| Compound | Symmetry | System | Theory | Remark | Result | experiment |
|---|---|---|---|---|---|---|
| Ti4AlC2Sb | P-6m2 | Ge-for-Al substitution (Ge_{Al}), 1 in 4 | DFT-PBEsol | - | substitution energy -0.6 eV | - |
| (110)-oriented ordered PbS0.25Se0.75 surface | P4/mmm | 15.1 Å film | hybrid DFT (HSE06) | - | electron affinity χ 3.5 eV | - |
| ordered Mg0.5Zn0.5O | P3m1 | - | DFT (LDA) | doubtful: it includes the strain energy of another functional's geometry | ΔEf -2.3 eV/atom | - |
| L12 Fe3Ga | Pm-3m | (111) surface, 8.4 Å film | DFT (r2SCAN) | - | net magnetization 1.9 μB per atom | - |
| ordered Si0.5Sn0.5 | R-3m | Al-for-Sn substitution (Al_{Sn}), 12.5% Al | DFT-PBEsol | - | lattice constant a 4.097 Å; cell length c 21.32 Å; avg. dopant–NN distance (4 neighbors) 2.556 Å; volume change per atom -3.269 % | - |
| (0001)-oriented hexagonal LaCl3 surface | - | 8.8 Å film | DFT-PBE | - | mean nearest-neighbour (NN) spacing 2.815 Å; slab thickness d between the centres of the outermost atoms 7.046 Å; minimum interatomic distance 2.785 Å | - |
| WGeSi | I4mm | neutral Ge-on-Si antisite (Ge_{Si}), 27-atom cell | DFT-PBE | - | density of electronic states g(E) within roughly 0.4 eV on either side of the Fermi level 0.205 states/eV per atom | - |
| γ-MoC | - | Mn-for-Mo substitution (Mn_{Mo}), 25% Mn | DFT-PBE | - | density of electronic states g(E) within roughly 0.4 eV on either side of the Fermi level 0.303 states/eV per atom | - |
| (100)-oriented FeNiB2 surface | Pmn2_1 | 9.2 Å film | RPBE | doubtful | work function 4.8 eV | - |
| Mo2CoS4 | C2/m | - | DFT-PBE | - | ΔEf -0.6 eV/atom | - |
| (10-10)-oriented Ti2Ga surface | P6_3/mmc | 11.6 Å film | DFT-PBEsol | - | density of electronic states g(E) within roughly 0.2 eV on either side of the Fermi level 1.483 states/eV per atom | - |
| W2SSe3 | C2/m | - | r2SCAN+D3(BJ) | - | lattice constant a 26.44 Å; unit cell dimension b 3.266 Å; cell length c 5.652 Å; crystallographic density Dx 8.853 g cm⁻³; mean nearest-neighbour (NN) spacing 2.466 Å; β (conventional cell) 101.9 degrees | - |
| 1T-SnSSe | - | - | DFT (LDA) | - | calculated lowest direct bandgap 1.021 eV | - |
| NbWSi4 | Cmmm | neutral Nb-on-W antisite, 36-atom cell, from the pure elements | DFT-PBEsol | - | ΔEf -0.3 eV | - |
| GaSe | - | sheet | DFT (r2SCAN) | - | E_vac − E_VBM 6.1 eV | - |
| ordered MgSe0.25Te0.75 | Cm | - | DFT-PBE | - | atomic volume 32 Å^3/atom | - |
| SrSnO3 | Imma | - | rSCAN | - | calculated band gap Eg 2.5 eV | SrSnO3 (Pnma): band gap = 4.0 eV (approximate value) |
| CdMg4ZnO6 | P1 | - | DFT-PBEsol | - | electron effective mass 0.29 mₑ | - |
| Li2GaPTe | P4/mmm | - | PET-OMAD-S (machine-learned potential) | - | atomic volume 20 Å^3/atom | - |
| Ga2AlN2As | P3m1 | Cd substituting for Al, 1 in 4 | DFT-PBE | - | density of electronic states g(E) within roughly 0.4 eV on either side of the Fermi level 0.093 states/eV per atom | - |
| (11-20)-oriented ilmenite MgSnO3 surface | - | 10.5 Å film | HSE06@PBE | - | electron affinity χ 5.0 eV | - |
| CdMnTe2 | P312 | - | SevenNet-l3i5 (machine-learned potential) | not the ground state | G_VRH 10.24 GPa; E_Hill 28.59 GPa; elastic stiffness coefficient c11 65.72 GPa; elastic stiffness coefficient c12 42.30 GPa; elastic stiffness coefficient c13 33.86 GPa; elastic stiffness coefficient c33 60.72 GPa | - |
| 1T'-MoTe2 | - | - | PBE+D3(BJ) | - | lattice constant a 6.334 Å; unit cell dimension b 3.469 Å; cell length c 13.30 Å; crystallographic density Dx 8.002 g cm⁻³; mean nearest-neighbour (NN) spacing 2.729 Å; β (conventional cell) 94.16 degrees | a = 6.313, b = 3.471, c = 13.805 Å (powder XRD, on the paper's own axes), density = 7.67 g/cm³ (β, monoclinic) |
| (11-20)-oriented anti-NiAs-type NbN surface | - | 4.5 Å film | vdW-DF-cx | doubtful: it includes the strain energy of another functional's geometry | surface energy per unit area 3.1 J/m² | - |
| Ge3Si2C | P3m1 | neutral Si-on-C antisite, 24-atom cell | GFN1-xTB (tight binding) | - | density of electronic states g(E) within roughly 0.4 eV on either side of the Fermi level 0.171 states/eV per atom | - |
| MnBi2Se2Te2 | R-3m | - | DFT (LDA) | without LO-TO splitting | maximum zone-center phonon frequency (no LO-TO splitting) 175 cm^-1 | - |
| (11-20)-oriented Sn2CGe surface | R3m | 7.8 Å film | DFT-PBEsol | - | calculated lowest direct bandgap 0.315 eV | - |
| In2GaAl3N6 | P3m1 | S-for-N substitution (S_{N}) (site 4 of 6), 1 in 18 | DFT (r2SCAN) | - | lattice constant a 3.286 Å; cell length c 16.30 Å; avg. dopant–NN distance (4 neighbors) 2.306 Å; volume change per atom 3.931 % | - |
| ScInGa2B4N8 | C2 | - | PET-OMat-S (machine-learned potential) | - | G_VRH 117.8 GPa; E_Hill 300.9 GPa; highest zone-center phonon frequency of the computed cell 908.4 cm^-1; ΔH_mix relative to InGaB2N4 (I-4) and ScGaB2N4 (I-4) 4.074 meV atom⁻¹; ν_VRH 0.277; longitudinal acoustic velocity (polycrystalline average) 8.534 km s⁻¹ | - |
| MgZnSiO4 | Imma | neutral Si vacancy, 28-atom cell | optB88-vdW | - | calculated gap between the highest occupied and lowest unoccupied levels 0.000 eV | - |
| (110)-oriented rocksalt SnSb surface | Fm-3m | 8.6 Å film | DFT-PBEsol | - | work function 4.7 eV | - |
| (010)-oriented NiP surface | Pbca | 10.3 Å film | RPBE | - | density of electronic states g(E) within roughly 0.2 eV on either side of the Fermi level 0.486 states/eV per atom | - |